* Pb₃SSe₂ in C2/c: DFT-HSE06 computed energy gap 0.72 eV
* rock-salt cadmium sulfide, (110)-plane biaxial strain: +1%: DFT (LDA) strain energy Es 1.598 meV/atom, mean in-plane stress σ∥ (positive = tensile) 1.351 GPa
* tetragonal barium yttrium tantalate: GW (G0W0 from HSE06) computed energy gap 5.65 eV [lab value: Ba2YTaO6 (Fm-3m): band gap 4.6 eV (powder, diffuse reflectance)]
* chalcopyrite ZnSnP2 in I-42d, +3% uniaxial strain along [110]: DFT-PBEsol mean atomic volume 22.6 Å³/atom
* Ba₄Y₃LuO₁₀ (barium yttrium lutetium oxide) in Cm, (010)-plane biaxial strain: -3%: PET-OMat-S (machine-learned potential) mean atomic volume 18.2 Å³/atom
* HgSnZn₂Te₄ (mercury tin zinc telluride) in C2/m: DFT-PBEsol (remark: without LO-TO splitting) highest-frequency Γ mode without LO–TO splitting 144 cm-1
* Ta-Nb-Cr-Mo compound TaNb₂Cr₂Mo in Cmmm, (010) in-plane biaxial strain of +2.4%, no out-of-plane cell relaxation: CHGNet 0.3.0 (machine-learned potential) (remark: without LO-TO splitting) highest-frequency Γ mode without LO–TO splitting 229 cm-1
* TlSbTeO₆ in P312, (0001) in-plane biaxial strain of +2%, no out-of-plane cell relaxation: rev-vdW-DF2 computed energy gap 1.51 eV
* SrO2 in P42/mnm: RPA@r2SCAN total energy with respect to the C2/c structure 87.17 meV/atom
* Mg5Se4Te in R3m: DFT (LDA) harmonic mean of the directional hole effective masses 0.477 m_e
* Hf-Ti-Pd-Cu compound HfTiPdCu in P4mm: mBEEF mean density of states in a window of roughly ±0.2 eV centred on EF 0.516 states/eV per atom, avg. Fermi velocity vF 3.979 10⁵ m/s
* ordered Ga₀.₄Al₀.₆As in Cm: DFT-PBEsol mean atomic volume 22.8 Å³/atom
* NaHgSbTe₄ in I4̄: DFT-r2SCAN formation energy -0.23 eV atom⁻¹
* ordered Mg₀.₇₅Zn₀.₂₅Te in P4̄3m: DFT-PBEsol mean atomic volume 32.0 Å³/atom
* CaNiCuSi2 in I-4m2: DFT-HSE06 bulk modulus 105 GPa
* Ba₃CoO₆ (barium cobalt oxide) in C2/m, fixed Ba₃IrO₆ cell: DFT-PBEsol (remark: without LO-TO splitting) highest-frequency Γ mode without LO–TO splitting 604 cm-1
* Ca-Au-Ag compound CaAu₄Ag₂ in I4/mmm: DFT-r2SCAN ρ 12.65 g/cc, average nearest-neighbor distance 2.814 Å, lattice parameter a 7.141 Å, lattice constant c 5.373 Å, mean Ca-site bond distance (CN = 12) 3.249 Å
* In₆N₂PAs₃ in P3m1: rev-vdW-DF2 computed energy gap 0.00 eV
* Cs₂MoOBr₅ in I4mm, (001) in-plane biaxial strain of +3%, no out-of-plane cell relaxation: CHGNet 0.3.0 (machine-learned potential) (remark: without LO-TO splitting) highest-frequency Γ mode without LO–TO splitting 786 cm-1
* YWB₄ (yttrium tungsten boride) in P6/mmm: DFT-r2SCAN ρ 8.715 g/cc, average nearest-neighbor distance 2.047 Å, lattice parameter a 3.120 Å, lattice constant c 7.143 Å, mean W-site bond distance (CN = 12) 2.413 Å
* MgScHf in I4mm: DFT-PBEsol min. optical phonon freq. at Γ (imag. as negative) 166.8 cm-1, ρab (phonon-limited, 300 K) 30.87 micro-ohm cm, c-axis electron-phonon resistivity at 300 K 61.35 micro-ohm cm, λe-ph 0.298, average distance an electron travels between collisions at 300 K 8.467 nm
* In2SbP in P-4m2: PET-OMAD-S (machine-learned potential) average lattice thermal conductivity at 300 K 11.72 W/mK, lattice contribution to the thermal conductivity normal to the c axis at 300 K 12.76 W/mK, lattice thermal conductivity in the c direction at 300 K 9.642 W/mK, average κL at 300 K (isotopically pure) 11.76 W/mK
* ordered Mg₀.₅Zn₀.₅KH₂F in I4/mmm: MS-PBEl mean atomic volume 13.4 Å³/atom
* Rb2LiScCl6 in Fm-3m: DFT-HSE06 ρ 2.756 g/cc, average nearest-neighbor distance 2.720 Å, lattice parameter a 10.16 Å, mean Sc-site bond distance (CN = 6) 2.489 Å [lab value: a = 10.107 Å (elpasolite (cubic K2NaAlF6 type), powder X-ray diffraction)]